Q: What does r2SCAN give for calomel (mercury(I) chloride) ((100) in-plane biaxial strain of +2%, no out-of-plane cell relaxation)?
A: The theoretical direct gap Eg,dir is 3.159 eV.

Task: estimate the GW (G0W0 from PBEsol) result for zinc-blende BP (space group F-43m) (+2.25% biaxial strain in the (001) plane, other dimensions held).
Answer: theoretical direct gap Eg,dir 4.010 eV
In the lab, BP (F-43m) shows a smallest direct gap of 4.25 eV (film, photo- and electroreflectance).

Task: estimate the r2SCAN result for KTlBr₂ (space group P3̄m1, no. 164).
Answer: theoretical direct gap Eg,dir 3.714 eV

Task: estimate the HSE06@PBE result for thallium(I) iodide (space group Fm3̄m, no. 225).
Answer: theoretical direct gap Eg,dir 2.722 eV
Measurements on TlI (Cmcm) find a band gap of 2.8 eV.

Q: What does GLLB-SC give for ordered Cd₀.₅Zn₀.₅Se (space group R3m, no. 160) ((0001) in-plane biaxial strain of +3%, no out-of-plane cell relaxation)?
A: The theoretical direct gap Eg,dir is 1.473 eV.
Experimentally, unstrained Cd0.5Zn0.5Se (alloy, F-43m) has a band gap of 2.1 eV (experimental value quoted from Adachi's 2009 compilation).

Task: estimate the HSE03 result for Al₂Si₂O₇ (space group Fd3̄m, no. 227) (at a pressure of 6 GPa).
Answer: theoretical direct gap Eg,dir 5.930 eV

Q: What does HSEsol give for ordered Al₀.₅Ga₀.₅N (space group P3m1, no. 156)?
A: The theoretical direct gap Eg,dir is 3.969 eV.

Task: estimate the PBE result for Y₂GeSiO₇ (space group Pm, no. 6) (-1% equibiaxial strain in (001)).
Answer: theoretical direct gap Eg,dir 4.280 eV

Q: What does HSE06 give for TaSbV₂O₁₀ (space group Pm, no. 6)?
A: The theoretical direct gap Eg,dir is 3.101 eV.

Task: estimate the HSE06 result for CuPt-type In₀.₅Ga₀.₅As (+0.5% equibiaxial strain in (0001)).
Answer: theoretical direct gap Eg,dir 0.202 eV
In experiments on In0.5Ga0.5As (alloy, F-43m), the band gap is 0.72 eV (polycrystal, 300 K, direct, n = 5e16 to 2.5e18 cm-3, photoconductivity).

Task: estimate the HSE06@PBE result for Al₄TeSeS₂ (space group P3m1, no. 156) (at a pressure of 6 GPa).
Answer: theoretical direct gap Eg,dir 2.111 eV

Task: estimate the rev-vdW-DF2 result for a sheet of SnSSe.
Answer: theoretical direct gap Eg,dir 1.306 eV

Q: What does r2SCAN give for CsAgO (space group Cmcm, no. 63)?
A: The theoretical direct gap Eg,dir is 1.674 eV.

Task: estimate the LDA result for CsReN₂F₂ (space group C2/c, no. 15).
Answer: theoretical direct gap Eg,dir 1.086 eV

Q: What does HSE06@PBE give for ordered Sn₀.₅Si₀.₅C (space group P6₃mc, no. 186) (ε = +1.5% along [112̄0], all other strain components zero)?
A: The theoretical direct gap Eg,dir is 3.296 eV.

Task: estimate the HSE06@PBE result for LuAP (space group R3c, no. 161) (constrained to the InAlO₃ lattice).
Answer: theoretical direct gap Eg,dir 7.114 eV

Task: estimate the r²SCAN+rVV10 result for bismuth selenoiodide (space group Pnma, no. 62).
Answer: theoretical direct gap Eg,dir 1.848 eV
When BiSeI (Pnma) is measured, the smallest direct gap is 1.39 eV (film, room-temperature photoluminescence peak).

Q: What does r²SCAN0 give for ordered Sc₀.₅Al₀.₅N (space group P4/mmm, no. 123)?
A: The theoretical direct gap Eg,dir is 2.904 eV.

Task: estimate the PBE0 result for wurtzite InN (space group P63mc).
Answer: theoretical direct gap Eg,dir 1.415 eV
Experiment gives it a band gap of 0.7 eV (approximate).

Q: What does HSE06@PBE give for wurtzite magnesium oxide (space group P6₃mc, no. 186)?
A: The theoretical direct gap Eg,dir is 5.150 eV.
In experiments on MgO (Fm-3m), the band gap is 7.8 eV (direct).

Q: What does GLLB-SC give for 2H-CuGaO2 (space group P63/mmc)?
A: The theoretical direct gap Eg,dir is 2.678 eV.
Experiment gives CuGaO2 (Pna21) a band gap of 1.47 eV (powder, diffuse reflectance absorption edge).

Q: What does HSE06@PBE give for SiO2 (space group Cc) (+3.6% shear strain between [100] and [010])?
A: The theoretical direct gap Eg,dir is 7.431 eV.
When unstrained SiO2 (P42/mnm) is measured, the optical gap is 8.75 eV (single crystal, 290 K, optical absorption threshold).

Task: estimate the HSEsol result for chalcopyrite copper gallium telluride.
Answer: theoretical direct gap Eg,dir 1.294 eV
Measurements on CuGaTe2 (I-42d) find a band gap of 1.23 eV (chalcopyrite).

Q: What does LAK give for Pb₃ZrTi₂O₉ (space group Pmm2, no. 25)?
A: The theoretical direct gap Eg,dir is 2.917 eV.

Task: estimate the HSEsol result for YScSi₂O₇ (space group C2, no. 5).
Answer: theoretical direct gap Eg,dir 6.698 eV

Task: estimate the HSE06 result for a sheet of Sc2Ge2Se5 (+2% biaxial strain in its plane).
Answer: theoretical direct gap Eg,dir 1.191 eV

Task: estimate the r2SCAN result for lanthanum niobate (space group P4̄m2, no. 115).
Answer: theoretical direct gap Eg,dir 2.416 eV
As measured, LaNbO4 (C2/c) has an optical gap of 4.35 eV (from a fit that allows for excitons, at an unstated temperature, by diffuse reflectance, on a powder).

Task: estimate the PBE0@PBE result for anatase-type tin dioxide.
Answer: theoretical direct gap Eg,dir 4.034 eV
Experiment gives SnO2 (rutile, P42/mnm) a band gap of 3.7 eV.

Q: What does r2SCAN give for ordered Cd₀.₈Hg₀.₂Se (space group P6₃mc, no. 186)?
A: The theoretical direct gap Eg,dir is 0.532 eV.

Q: What does r2SCAN give for ordered Sn₀.₂₅Si₀.₇₅ (space group Cmcm, no. 63) (constrained to the GeSi₃ lattice)?
A: The theoretical direct gap Eg,dir is 0.390 eV.

Task: estimate the r²SCANh result for ordered AlAs₀.₅Sb₀.₅ (space group P3m1, no. 156).
Answer: theoretical direct gap Eg,dir 1.471 eV

Q: What does PBE+D3 give for InGa2Al3N6 (space group P3m1)?
A: The theoretical direct gap Eg,dir is 1.305 eV.